Pt$_{3}$Zn$_{3}$AlSn (Amm2, #38) | PET-OMAD-S (machine-learned potential) | lowest zone-center optical phonon frequency (negative if imaginary): 48.41 cm^-1
ordered Ta$_{0.25}$Nb$_{0.75}$P (C2, #5), -2% uniaxial strain along [100] | r2SCAN meta-GGA | theoretical band gap E$_{g}$: 0.00 eV
Ge$_{5}$Si$_{7}$ (P3m1, #156) | Tersoff (force field) | elastic tensor component C$_{44}$: 48.63 GPa
Zr2Fe3Ge (P63/mmc) | r2SCAN meta-GGA | electronic DOS in a window of about ±0.4 eV centered on the Fermi energy: 0.496 states/eV per atom | spin polarisation in the vicinity of the Fermi level: -2.66 % | highest spin moment of any atom: 2.303 μB
Sb8Te3Se9 (Pm) | r2SCAN+D4 (remark: doubtful: it includes the strain energy of another functional's geometry) | E$_{form}$: -0.22 eV atom⁻¹
ScNi6AsP3 (P-6m2), -2.4% uniaxial strain along [0001] | DFT (PBEsol) | electronic DOS in a window of about ±0.4 eV centered on the Fermi energy: 0.566 states/eV per atom
La2Ni15In11 (Cm) | DFT (PBE) | cell volume per atom: 16.7 Å3/atom
Nb$_{3}$VCN$_{3}$ (Pmm2, #25), +1% uniaxial strain along [010] | PET-OMAD-S (machine-learned potential) | energy relative to the unstrained structure: 1.632 meV/atom | uniaxial stress (tension positive): 5.016 GPa
Ta4VN5 (P-6m2), -1.6% biaxial strain in the (0001) plane | MACE-MPA-0 (machine-learned potential) | energy relative to the unstrained structure: 12.11 meV/atom | average in-plane stress (tensile positive): -11.69 GPa
Pb$_{2}$ZrSnO$_{6}$ (R3m, #160), at 5 GPa | DFT-LDA | theoretical E$_{g}$ (direct): 2.908 eV
rock-salt PbSe | GFN1-xTB (tight binding) | modulus of rigidity (Hill average): 48.84 GPa | E$_{VRH}$: 125.4 GPa | elastic tensor component C$_{11}$: 289.7 GPa | elastic tensor component C$_{12}$: 0.47 GPa | elastic tensor component C$_{44}$: 18.66 GPa | Poisson's ratio (Voigt–Reuss–Hill average): 0.284; vs observed: shear modulus 25.9 GPa (clausthalite), Young's modulus 64.3 GPa (polycrystal, resonant ultrasound spectroscopy), C11 124 GPa (300 K), C12 19.3 GPa (300 K), C44 15.9 GPa (rock salt, 298 K), Poisson's ratio 0.27 (polycrystal)
Sn$_{2}$Pb$_{3}$Si$_{3}$ (R3m, #160) | DFT (PBE) | E$_{form}$: 0.33 eV atom⁻¹
AgInI$_{2}$, nanosheet, -0.8% uniaxial strain along a shortest lattice vector | DFT (PBE) | energy relative to the unstrained structure: 0.183 meV/atom | uniaxial membrane stress (negative in compression): -0.095 N/m
Zn$_{6}$STe$_{5}$ (Cm, #8) | Stillinger-Weber (force field) | lowest zone-center optical phonon frequency (negative if imaginary): 59.95 cm^-1
α-Si$_{3}$N$_{4}$, at 3 GPa | DFT (PBE) | cell volume per atom: 10.6 Å3/atom; vs observed: Si3N4 (P31c) at ambient pressure: volume 10.49 Å³/atom (diffraction)
Ba$_{2}$TiSnO$_{6}$ (P4/mmm, #123), +4.5% biaxial strain in the (001) plane | DFT (PBE) | unit cell dimension a: 4.305 Å | lattice parameter c: 7.983 Å | density: 6.031 g/cm³ | average distance from each atom to its closest neighbor: 2.222 Å | minimum first-shell coordination distance d$_{min}$ of Ba: 2.893 Å | largest Ba–ligand distance in the first coordination shell: 3.044 Å